Computed values

When orthorhombic AlO<sub>3</sub>Y (Pnma) is calculated with r2SCAN0, the formation energy from the elements is -3.71 eV atom⁻¹. When it is measured, the formation enthalpy is -1813.4 kJ/mol (perovskite, 298 K). We ran DFT (r2SCAN) on alpha-AlH<sub>6</sub>Li<sub>3</sub> and found that its formation energy from the elements is -0.34 eV atom⁻¹. Experiment gives AlH6Li3 (R-3) a formation enthalpy of -311 kJ/mol (most negative of the experimental literature values in a review). When monoclinic ClGdO<sub>3</sub>Ti (C2/m) is calculated with r2SCAN+U, the formation energy from the elements is -3.38 eV atom⁻¹. When monoclinic GePd<sub>5</sub> (C2/m) is calculated with DFT (r2SCAN), the formation energy from the elements is -0.31 eV atom⁻¹. We ran DFT (r2SCAN) on orthorhombic MgNi<sub>2</sub>Y<sub>2</sub> (Cmmm) and found that its formation energy from the elements is -0.33 eV atom⁻¹. We ran DFT (r2SCAN) on FeHf7Zr8O32 (I-42m) and found that its formation energy from the elements is -3.56 eV atom⁻¹. We ran r2SCAN+rVV10 on AgZnGaTe3 (Cm) and found that its formation energy from the elements is -0.36 eV atom⁻¹. When tetragonal Ca<sub>2</sub>HgN<sub>2</sub> (I4/mmm) is calculated with DFT (r2SCAN), the formation energy from the elements is -0.68 eV atom⁻¹. We ran DFT (r2SCAN) on orthorhombic GaK<sub>2</sub>NaP<sub>2</sub> (Ibam) and found that its formation energy from the elements is -0.60 eV atom⁻¹. We ran DFT (r2SCAN) on orthorhombic Sb<sub>2</sub>Si<sub>2</sub>Y<sub>5</sub> (Cmce) and found that its formation energy from the elements is -1.08 eV atom⁻¹. We ran DFT (r2SCAN) on Pd5BiAs (R-3) (no spin) and found that its formation energy from the elements is -0.17 eV atom⁻¹. When cubic O<sub>7</sub>Pt<sub>2</sub>Sc<sub>2</sub> (Fd-3m) is calculated with DFT (r2SCAN), the formation energy from the elements is -2.15 eV atom⁻¹. We ran DFT (r2SCAN) on tetragonal InLa<sub>2</sub>Ni<sub>2</sub> (P4/mbm) and found that its formation energy from the elements is -0.44 eV atom⁻¹. When hexagonal NW<sub>2</sub> (P6<sub>3</sub>/mmc) is calculated with DFT (r2SCAN), the formation energy from the elements is -0.25 eV atom⁻¹. Measurements on NW2 (Fm-3m) find a formation enthalpy of -71 kJ/mol (298 K). When monoclinic CuRhS<sub>4</sub> (P2<sub>1</sub>/c) is calculated with DFT (r2SCAN), the formation energy from the elements is -0.39 eV atom⁻¹. When orthorhombic Ag<sub>2</sub>BaPd<sub>3</sub> (Cmmm) is calculated with DFT (r2SCAN), the formation energy from the elements is -0.37 eV atom⁻¹. We ran r2SCAN+rVV10 on tetragonal Ag<sub>8</sub>Se (I4/mmm) and found that its formation energy from the elements is -0.01 eV atom⁻¹. When CaZn7O8 (Cm) is calculated with hybrid DFT (HSE06), the formation energy from the elements is -1.68 eV atom⁻¹. We ran DFT (r2SCAN) on AgHgS (C2/m) and found that its formation energy from the elements is -0.16 eV atom⁻¹. When tetragonal IrMnNdSi<sub>2</sub> (P4/nmm) is calculated with DFT (r2SCAN), the formation energy from the elements is -0.85 eV atom⁻¹. We ran DFT (r2SCAN) on NaLiZnO2 (C2/m) and found that its formation energy from the elements is -1.69 eV atom⁻¹. We ran DFT-PBEsol on triclinic Ba<sub>7</sub>O<sub>48</sub>Ta<sub>16</sub>Zr (P1) and found that its formation energy from the elements is -3.01 eV atom⁻¹. When RbBiCl4 (P2/c) is calculated with r2SCAN+rVV10, the formation energy from the elements is -1.61 eV atom⁻¹. We ran r2SCAN+rVV10 on tetragonal BaSbTl<sub>2</sub> (P4mm) and found that its formation energy from the elements is -0.62 eV atom⁻¹. We ran HSE06+D3 on rhombohedral BaGa<sub>2</sub>I<sub>6</sub> (R3) and found that its formation energy from the elements is -1.01 eV atom⁻¹. We ran DFT-PBEsol on tetragonal GeMgZn (P4/nmm) and found that its formation energy from the elements is -0.12 eV atom⁻¹. We ran r2SCAN+D4 on WTeSe (C2/m) and found that its formation energy from the elements is -0.35 eV atom⁻¹. When cubic Ba<sub>2</sub>O<sub>6</sub>TeZn (Fm-3m) is calculated with DFT-PBEsol, the formation energy from the elements is -2.07 eV atom⁻¹. We ran DFT (r2SCAN) on orthorhombic N<sub>2</sub>Si<sub>6</sub>Ta<sub>9</sub>Zr (Amm2) (no spin) and found that its formation energy from the elements is -0.81 eV atom⁻¹. We ran DFT (r2SCAN) on monoclinic CaMg<sub>7</sub>O<sub>64</sub>Zn<sub>56</sub> (Cm) and found that its formation energy from the elements is -1.79 eV atom⁻¹. We ran hybrid DFT (HSE06) on rhombohedral AlB<sub>2</sub>BiO<sub>6</sub> (R-3) and found that its formation energy from the elements is -2.35 eV atom⁻¹. We ran DFT (r2SCAN) on orthorhombic Al<sub>6</sub>CoRu<sub>5</sub> (Cmmm) and found that its formation energy from the elements is -0.68 eV atom⁻¹.